TiSn2SiO8 [C2/m] by HSE06 -> calculated band gap 3.4 eV
PbGeS3 [P21/c], sheet, 1 layer by LDA -> calculated smallest direct gap 2.121 eV; vs experiment: bulk PbGeS3 (monoclinic, P21/c): band gap 2.4 eV
hexagonal zinc telluride [P63mc] by SevenNet-l3i5 (machine-learned potential) -> volume 30 Å³/atom; vs experiment: volume 27.59 Å³/atom (diffraction)
WMoSeTe3 [P3m1], Bi_Se defect, 1 out of 4 by rev-vdW-DF2 -> lattice constant a 3.501 Å, lattice constant c 13.82 Å, mean distance from the doped site to its 3 nearest neighbours 2.847 Å, change in volume per atom 1.470 %
ZnTiSb2 [R3m], sheet, 1 layer by PET-OMat-S+D3(BJ) (machine-learned potential) -> formation energy 0.2 eV/atom
Co2ZrSi2 [I4/mmm], (100) surface, slab thickness = 7.4 Å by revPBE -> density of states within about 0.2 eV of the Fermi level 1.001 states/eV per atom
MgCd2ZnO4 [P3m1], La substituting for Mg, 1 in 4 by PBEsol -> substitution energy -1.5 eV
hexagonal gallium phosphide, (10-10) surface, slab thickness = 13.4 Å by PBE -> surface energy 0.6 J/m2; vs experiment: GaP (zinc-blende, F-43m): surface energy 1.9 J/m² ((110) face)
Ag2S [P43212], (100) surface, 4.5 Å film by PET-MAD-S 1.6 (machine-learned potential) -> surface energy 0.4 J/m2
scheelite-type SrMoO4 [I41/a], (001) surface, 9.1 Å film by r2SCAN -> ionization energy 7.4 eV
CoNi3Si8 [Pmmm], V_Si× defect (next to 2 Co, 2 Ni and 6 Si), 24-atom cell, chemical potentials of the pure elements by PBE (remark: doubtful: it includes the strain energy of another functional's geometry) -> formation energy 1.5 eV
Pt3Au [Pm-3m] by PBEsol -> density of states within about 0.4 eV of the Fermi level 1.063 states/eV per atom, Drude plasma energy (mean over directions) 6.960 eV, resistivity times mean free path, ρλ (mean over directions) 6.170 10⁻¹⁶ Ω m²